Calculated properties

At the r2SCAN level, UPd2Ga (Pnma) shows a volume per atom of 18.8 Å3/atom.
At the r²SCAN+U level, CrTaF8 (C2/c) shows a volume per atom of 17.4 Å3/atom.
According to PBE, MgRuGe (P4/nmm) has a volume per atom of 17.6 Å3/atom.
According to PBE, hR24-WB3 (R-3m) has a volume per atom of 8.6 Å3/atom.
At the r2SCAN level, LiCrGe2O6 (C2/c) shows a volume per atom of 11.1 Å3/atom. As measured, LiCrGe2O6 (P21/c) has a volume of 10.79 Å³/atom (295 K, diffraction).
At the r²SCAN+rVV10 level, Rb2ZrO3 (P-62m) shows a volume per atom of 16.7 Å3/atom.
At the PBE level, EuGd2O4 (Cmcm) shows a volume per atom of 15.4 Å3/atom.
According to r²SCAN+U, BeMnAl2O6 (P-1) has a volume per atom of 8.5 Å3/atom.
According to PBE, rock salt MnS has a volume per atom of 17.9 Å3/atom. Experiment gives MnS (Fm-3m) a volume of 17.82 Å³/atom (diffraction).
According to PBE, YB2Se (I4/mmm) has a volume per atom of 15.7 Å3/atom.
At the HSE06+D3 level, Pb2SbO3Cl (R3) shows a volume per atom of 21.8 Å3/atom.
According to r²SCAN+rVV10, SrGeOS2 (P2_12_12_1) has a volume per atom of 22.6 Å3/atom.
According to r²SCAN+U+rVV10, NaMnCl3 (R3c) has a volume per atom of 22.6 Å3/atom. When NaMnCl3 (R-3) is measured, the volume is 23.36 Å³/atom (diffraction).
At the r2SCAN level, LuScFe3Co (R3m) shows a volume per atom of 15.0 Å3/atom.
According to r²SCAN+U, Ca4MnO5 (I4/m) has a volume per atom of 13.2 Å3/atom.
According to r2SCAN, Cs7Ba2Ni (C2/m) (non-spin-polarized) has a volume per atom of 95.3 Å3/atom.